DFT results

When the Ti-W-Al compound TiW2Al2 [P4/mbm, #127] is calculated with HSE06, the theoretical VBM–CBM gap is 0.00 eV.
When SiGe4C3 [I-42m, #121] is calculated with HSE06, the theoretical VBM–CBM gap is 1.07 eV.
When AuAl8 [I4/mmm] (+0.75% biaxial strain in the (100) plane) is calculated with PBEsol, the theoretical VBM–CBM gap is 0.00 eV.
We ran HSE12s on Ca2LiGa3Al4 [P-4m2] and found that its theoretical VBM–CBM gap is 0.00 eV.
We ran HSE06+D3(BJ) on C20H16Cl4Cu4P4 [P-1, #2] and found that its theoretical VBM–CBM gap is 2.58 eV.
When Al4SeS3 [Cm] is calculated with HSE06+D3(BJ), the theoretical VBM–CBM gap is 2.03 eV.
When the Rh-Pd-In compound RhPdIn2 [P4/mmm, #123] (ordered P4/mmm structure with 67% unlike-atom pairs) is calculated with PBEsol, the theoretical VBM–CBM gap is 0.00 eV.
We ran PBEsol on HfTaV2O6 [R3] (at 5 GPa) and found that its theoretical VBM–CBM gap is 0.00 eV.
When Ga2SiSe [I-42d] (+1.5% shear strain between [100] and [001]) is calculated with SCAN0, the theoretical VBM–CBM gap is 2.50 eV.
We ran r²SCAN on the Np-Sn compound NpSn3 [Pm-3m, #221] (biaxially strained by +4.5% in the (001) plane) and found that its theoretical VBM–CBM gap is 0.00 eV. In experiments on unstrained NpSn3 (Pm-3m), the band gap is 0 eV (a metal, no gap).
We ran r²SCAN on Ag3AsO4 [P-43n] (-2% biaxial strain in the (001) plane) and found that its theoretical VBM–CBM gap is 0.00 eV. Experiment gives unstrained Ag3AsO4 (P-43n) a band gap of 1.6 eV (powder).
We ran PBEsol+U+SOC on CuAl3P2S2 [P-4m2, #115] and found that its theoretical VBM–CBM gap is 1.74 eV.